Simulation summary

* N-niobium pentoxide, -1.2% (001) biaxial strain: DFT-r2SCAN calculated Eg^dir 2.655 eV; vs experimental value: unstrained Nb2O5 (orthorhombic, Pbam): band gap 3.5 eV
* Ba2Ag2ZrSe4S (Cm, #8): DFT-HSE06 calculated Eg^dir 1.125 eV
* InGa2Al3As6 (P3m1, #156): DD-r2SCANH calculated Eg^dir 1.429 eV
* Ag2MgSiS4 (Pmn21, #31): DFT-r2SCAN calculated Eg^dir 2.155 eV
* Au2BiScSe4 (Amm2, #38): DFT-PBEsol (remark: doubtful: the gap is so narrow that the bands may be crossed or inverted) calculated Eg^dir 0.148 eV
* BaPb2Te3 (P-3m1, #164), -0.5% (0001) biaxial strain: GW (G₀W₀@HSE06) calculated Eg^dir 1.993 eV, median energy of optical transitions 3.601 eV
* oxygen (Cmcm, #63), P-1 before relaxation: DD-PBE0 calculated Eg^dir 1.906 eV
* Rb3TaTe4 (I-43m, #217), +1.2% (001) biaxial strain: DFT-HSE06 calculated Eg^dir 2.094 eV, directionally averaged hole effective mass (harmonic mean) 0.895 m_e, energy relative to the unstrained structure 1.524 meV/atom, mean biaxial stress (tension positive) 0.311 GPa
* Cs3RhH6 (Fm-3m, #225): evGW@r2SCAN calculated Eg^dir 5.137 eV
* silica (C2/m, #12): B3LYP calculated Eg^dir 8.346 eV; vs experimental value: SiO2 (P42/mnm): optical gap 8.75 eV (single crystal, 290 K, optical absorption threshold)
* CsPbBr3 (P4/mbm): DFT-HSE06 calculated Eg^dir 2.517 eV, directionally averaged hole effective mass (harmonic mean) 0.230 m_e; vs experimental value: CsPbBr3 (Pnma): hole mass 0.24 m_e (single crystal, angle-resolved photoelectron spectroscopy)
* chalcostibite copper antimony disulfide (Pnma, #62): HSE06+D3 calculated Eg^dir 1.827 eV, median energy of optical transitions 4.557 eV; vs experimental value: smallest direct gap 1.6 eV (300 K, optical absorption)
* Ba2TlPCl2 (P-6m2, #187), +1.5% (0001) biaxial strain: MS2 calculated Eg^dir 0.691 eV
* Sn2ZrPbO6 (P4mm, #99), at a pressure of 5 GPa: DFT-HSE06 calculated Eg^dir 3.303 eV
* Pb2BiTaO6 (C2/m, #12): HSE06@PBE calculated Eg^dir 3.235 eV
* MgZn4S3Se2 (I-4m2, #119): DFT-HSE06 calculated Eg^dir 3.205 eV
* C6H12N4O8Si (P-1, #2): TPSSh calculated Eg^dir 4.440 eV
* ordered AlAs0.8P0.2 (I-4, #82): DFT-HSE06 calculated Eg^dir 2.608 eV, Voigt–Reuss–Hill shear modulus 45.93 GPa, modulus of elasticity (Hill average) 115.5 GPa, second-order elastic constant C11 131.6 GPa, second-order elastic constant C12 48.47 GPa, second-order elastic constant C13 58.48 GPa
* selenium trioxide (P-421c, #114), at a pressure of 2 GPa: GW (G₀W₀@r2SCAN) calculated Eg^dir 5.292 eV
* NaHfPO5 (C2/c, #15): B1WC calculated Eg^dir 6.230 eV
* LaAu2GaO4 (C2/m, #12), at the lattice parameters of LaAu2AlO4: DFT-HSE06 calculated Eg^dir 2.233 eV
* AlNbO4 (Cmcm): DD-RSH-CAM calculated Eg^dir 6.690 eV
* ordered Cs0.5K2.5As (P3m1, #156): DFT-PBEsol (remark: doubtful: the gap is so narrow that the bands may be crossed or inverted) calculated Eg^dir 0.231 eV
* Ag4Al3GaTe8 (Cm, #8): DFT-HSE06 (remark: doubtful) calculated Eg^dir 0.475 eV